DFT results

| Crystal | Space group | Case | Theory | Remark | Maximum zone-center phonon frequency (no LO-TO splitting) [cm^-1] | measured |
|---|---|---|---|---|---|---|
| MoSSe | #8 | +0.75% biaxial strain in the (100) plane | GFN1-xTB (tight binding) | doubtful: it relaxed to a cell whose proportions differ from the given one's by over 8%; without LO-TO splitting | 366 | MoSSe (P3m1): highest zone-centre phonon = 442 cm⁻¹ (film, 1 layer, 10 K, Raman) |
| hafnium tin platinum sulfide HfSn2PtS8 | #12 | +3% biaxial strain in the (100) plane | DFT (r2SCAN) | without LO-TO splitting | 337 | - |
| thallium calcium fluoride Tl2CaF4 | #139 | - | PET-MAD-S 1.6 (machine-learned potential) | without LO-TO splitting | 432 | - |
| Ba2GeTe4 | #11 | - | DFT-PBEsol | without LO-TO splitting | 230 | - |